According to HISS, ZrTiMoN₃ (P312) has an atomic volume of 10.4 Å³/atom.

At the PET-OMat-S (machine-learned potential) level, Rb₂KTlI₄ (P2/m) shows a lowest zone-centre optic mode frequency (negative when imaginary) of 22.09 cm⁻¹.

At the DFT (PBEsol) level, MoV2TaC4 (R3m) shows a bulk modulus K of 330 GPa.

At the PET-MAD-S 1.6 (machine-learned potential) level, Na₂PtSe₂ (Cmc2₁) shows an atomic volume of 22.6 Å³/atom.

According to HSE06 hybrid DFT, Zr₂Te₃SeCl₄ (Cm) (sheared by +3% between the [100] and [010] axes) (remark: doubtful: two programs disagree under PBEsol) has a calculated bandgap of 1.74 eV.

According to PET-OMAD-S+D3(BJ) (machine-learned potential), WMo3Se8 (P-6m2) (+1.5% uniaxial strain along [11-20]) has a lowest zone-centre optic mode frequency (negative when imaginary) of 21.35 cm⁻¹.

According to DSH, CsLaTe2 (R3m) (-1.2% uniaxial strain along [11-20]) has a calculated bandgap of 2.77 eV.

At the DFT (PBEsol) level, Rb₂KInBr₄ (P2/m) (+2% uniaxial deformation along [001], cell otherwise fixed) (remark: without LO-TO splitting) shows a highest optical phonon frequency at Γ of 116 cm⁻¹.

At the MACE-MPA-0 (machine-learned potential) level, VCu₅ (Cmmm) (remark: not the ground state) shows a lowest zone-centre optic mode frequency (negative when imaginary) of 136.5 cm⁻¹.

According to r2SCAN meta-GGA, Zr₃Pd₂PtZn₃In₃ (Imm2) has an atomic volume of 17.8 Å³/atom.

According to r2SCAN meta-GGA, MoNi2Zn (P4/mmm) has an atomic volume of 12.2 Å³/atom.

According to MACE-MPA-0 (machine-learned potential), CaAgBiO₄ (I4̄) has an atomic volume of 21.7 Å³/atom.

According to r2SCAN+SOC, La₄AuGa (P4/mmm) has a formation enthalpy of -0.47 eV/atom.

According to r2SCAN+D3(BJ), Sb₂OSe₂ (C2/m) has a lowest zone-centre optic mode frequency (negative when imaginary) of 36.13 cm⁻¹.

At the r2SCAN meta-GGA level, Ga2NAs (P3m1) (+1% biaxial strain in the (0001) plane) shows an atomic volume of 16.9 Å³/atom.

At the AM05 level, ordered MgTe₀.₂₅Se₀.₇₅ (Pm3̄m) shows a formation enthalpy of -1.09 eV/atom.

At the HSE06 hybrid DFT level, chalcostibite copper antimony disulfide shows a calculated E_g^dir of 1.611 eV. Measurements on it find a smallest direct gap of 1.41 eV (orthorhombic chalcostibite, powder, UV-VIS-NIR diffuse reflectance).

According to PBEsol+DMFT, MgCuO2 (Cmme) has a maximum long-time d-shell magnetic moment in the paramagnetic phase of 0.869 μB and a maximum equal-time d-shell moment of 0.939 μB.

According to HSE06 hybrid DFT, YAu₂Si₂ (I4/mmm) has a DOS within ~0.2 eV of E_F of 0.180 states/eV per atom.

At the DFT (PBEsol) level, Ag₂Au₂SnPbO₄ (C2) ((001) biaxial strain, ε_∥ = +1%, ε_⊥ = 0) shows a lowest zone-centre optic mode frequency (negative when imaginary) of 25.46 cm⁻¹.

At the DFT-LDA level, ordered Sr₀.₅Ba₀.₅Br (R3̄m) (lattice fixed to that of SrCaBr₂) shows a lowest zone-centre optic mode frequency (negative when imaginary) of -38.33 cm⁻¹.

At the HSE06 hybrid DFT level, Pt₂Fe₇ (P3̄1m) shows a calculated bandgap of 0.00 eV.

According to r2SCAN+D3(BJ)-ATM, MgVBr₄ (P2/m) has a maximum spin magnetic moment on a single atom of 2.700 μB.

At the r2SCAN meta-GGA level, Zn₂Cd₂STe₃ (C2) shows an ε_∞ (isotropic average) of 7.290 and a zero-frequency electronic refractive index (directional average) of 2.700.